Q: What does PBE0@PBE give for the (11-20) surface of wurtzite CdTe (P63mc) (11.7 Å film)?
A: The theoretical smallest direct gap is 2.719 eV.
Measurements on CdTe (P63mc) find a band gap of 1.47 eV (film, UV-Vis absorption).

Task: estimate the PBE result for ordered CdSe0.25S0.75 (P-43m).
Answer: volume 27.0 Å³ per atom

Task: estimate the PBEsol result for Na2MgZnAs2 (P-4m2) (at a (001) biaxial strain of -2%).
Answer: lattice constant a 4.138 Å and lattice constant c 7.199 Å

Task: estimate the LDA result for the (110) surface of CrFeCoZn (F-43m) (4.1 Å film).
Answer: net magnetic moment 1.54 μB per atom

Task: estimate the PBE result for Zr10SiAsSb6 (P-31m) (remark: doubtful: it includes the strain energy of another functional's geometry).
Answer: energy of mixing from Zr5SiSb3 and Zr5AsSb3 in the P63/mcm structure 0.808 meV/atom

Q: What does r2SCAN give for the (10-10) face of AgLiCl2 (R-3m) (thickness t = 5.4 Å)?
A: The mean distance to the nearest neighbour is 2.434 Å, the distance between the film's outermost nuclei is 4.785 Å and the shortest distance between two atoms is 2.286 Å.

Q: What does PBEsol give for the v_Sn⁰ defect in SnSi2O6 (C2) (periodic cell with 36 atoms)?
A: The net spin moment of the cell is 4 μB and the largest spin moment on one atom is 0.612 μB.

Task: estimate the PBEsol result for C15b Laves phase CaMgNi4.
Answer: lattice constant a 6.907 Å

Q: What does HSE06 give for a 2D sheet of SnPt3S8 (P-3m1) (1L)?
A: The theoretical band gap is 2.32 eV.

Q: What does r2SCAN give for W2PN3 (Cm)?
A: The shear modulus (Hill average) is 168.1 GPa, the Young's modulus (Hill average) is 424.5 GPa, the highest zone-centre vibration of the computed cell is 1050 cm⁻¹, the energy of mixing from WN2 and WP2 in the P-6m2 structure is 123.9 meV/atom, the Poisson's ratio (Hill average) is 0.263 and the longitudinal speed of sound in a polycrystal is 6.867 km/s.

Task: estimate the PBEsol result for the Mo_Al⁰ defect in MoAlB MAB phase (Cmcm) (30-atom simulation cell, with respect to the elemental phases).
Answer: formation energy 1.83 eV

Task: estimate the GFN1-xTB (tight binding) result for Sb substituting for Se in ZrSSe (P-6m2) (1 in 8) (remark: doubtful: it relaxed to a cell whose proportions differ from the given one's by over 8%).
Answer: density of states within about 0.4 eV of the Fermi level 0.613 states/eV per atom